{"formula": "MgZrIrAl", "sg": "F-43m, no. 216", "case": "at the lattice parameters of MgZrIrIn", "xc": "PBEsol", "remark": "without LO-TO splitting", "top zone-centre optical mode [cm^-1]": 304}
{"formula": "InAl2SbAs2", "sg": "Immm", "xc": "HSE06", "remark": "without LO-TO splitting", "top zone-centre optical mode [cm^-1]": 259}
{"formula": "Zr2Pt2PbSi", "sg": "R3m", "xc": "PET-OMat-S (machine-learned potential)", "remark": "without LO-TO splitting", "top zone-centre optical mode [cm^-1]": 282}
{"formula": "zinc blende boron arsenide", "case": "+0.8% [110] uniaxial strain", "xc": "PET-OMat-S (machine-learned potential)", "remark": "without LO-TO splitting", "top zone-centre optical mode [cm^-1]": 686, "measured": "unstrained BAs (zinc blende, F-43m): highest zone-centre phonon 697.7 cm⁻¹ (single crystal, Raman spectroscopy)"}
{"formula": "SiSb2S4", "sg": "R-3m, no. 166", "xc": "rev-vdW-DF2", "remark": "without LO-TO splitting", "top zone-centre optical mode [cm^-1]": 295}
{"formula": "cristobalite-type germanium dioxide", "sg": "P41212, no. 92", "case": "(110) plane strained biaxially by +3%, remaining dimensions unchanged", "xc": "r2SCAN+D3(BJ)-ATM", "remark": "without LO-TO splitting", "top zone-centre optical mode [cm^-1]": 953, "measured": "unstrained GeO2 (rutile, P42/mnm): highest zone-centre phonon 870 cm⁻¹ (single crystal, nonpolarized backscattering Raman)"}
{"formula": "InGa3NP2As", "sg": "Pmm2, no. 25", "case": "(001) in-plane biaxial strain of -3%", "xc": "PBEsol", "remark": "without LO-TO splitting", "top zone-centre optical mode [cm^-1]": 561}
{"formula": "stibnite-type bismuth sulfide", "xc": "r2SCAN+D3(BJ)", "remark": "without LO-TO splitting", "top zone-centre optical mode [cm^-1]": 307}
{"formula": "NbRuRhAl", "sg": "I-4m2, no. 119", "case": "at the lattice parameters of NbRuNiAl", "xc": "HSE06", "remark": "without LO-TO splitting", "top zone-centre optical mode [cm^-1]": 362}
{"formula": "Gd2Si2O7 (gadolinium pyrosilicate)", "sg": "C2/m, no. 12", "case": "(100) plane strained biaxially by +1.5%, remaining dimensions unchanged", "xc": "r2SCAN", "remark": "without LO-TO splitting", "top zone-centre optical mode [cm^-1]": 1055}
{"formula": "PtZrSe3Te", "sg": "P3m1, no. 156", "xc": "rev-vdW-DF2", "remark": "without LO-TO splitting", "top zone-centre optical mode [cm^-1]": 243}
{"formula": "GaIn3As4", "sg": "P2/m, no. 10", "xc": "r2SCAN", "remark": "without LO-TO splitting", "top zone-centre optical mode [cm^-1]": 193}
{"formula": "CsCN", "sg": "Pmmn", "xc": "r2SCAN+D3(BJ)-ATM", "remark": "without LO-TO splitting", "top zone-centre optical mode [cm^-1]": 2139}
{"formula": "Li2SrTiO4", "sg": "I-42m, no. 121", "xc": "rigid-ion Morse (force field)", "remark": "without LO-TO splitting", "top zone-centre optical mode [cm^-1]": 732}
{"formula": "HfZr2TaN4", "sg": "P2/m", "xc": "PET-OMat-S (machine-learned potential)", "remark": "without LO-TO splitting", "top zone-centre optical mode [cm^-1]": 527}
{"formula": "NbSe2Br2", "sg": "P-1", "xc": "rVV10", "remark": "without LO-TO splitting", "top zone-centre optical mode [cm^-1]": 321}
{"formula": "Cs2KIrH6", "sg": "Fm-3m", "xc": "LDA", "remark": "without LO-TO splitting", "top zone-centre optical mode [cm^-1]": 2025}
{"formula": "HfZrCu", "sg": "I4mm, no. 107", "xc": "PBEsol", "remark": "without LO-TO splitting", "top zone-centre optical mode [cm^-1]": 195}
{"formula": "InSbO4", "sg": "Cmcm", "xc": "MACE-MPA-0 (machine-learned potential)", "remark": "without LO-TO splitting", "top zone-centre optical mode [cm^-1]": 754}
{"formula": "Si6CSn2Ge3", "sg": "C2, no. 5", "xc": "PBEsol", "remark": "without LO-TO splitting", "top zone-centre optical mode [cm^-1]": 664}
{"formula": "half-Heusler VCoGe", "xc": "HSE06", "remark": "without LO-TO splitting", "top zone-centre optical mode [cm^-1]": 309}
{"formula": "Sr2PdPtSb2", "sg": "Pc, no. 7", "xc": "r2SCAN", "remark": "without LO-TO splitting", "top zone-centre optical mode [cm^-1]": 193}
{"formula": "W6AlGe", "sg": "Pm-3, no. 200", "xc": "MACE-MPA-0 (machine-learned potential)", "remark": "without LO-TO splitting", "top zone-centre optical mode [cm^-1]": 326}
{"formula": "CoAuP", "sg": "P4/nmm", "xc": "HSE06", "remark": "without LO-TO splitting", "top zone-centre optical mode [cm^-1]": 390}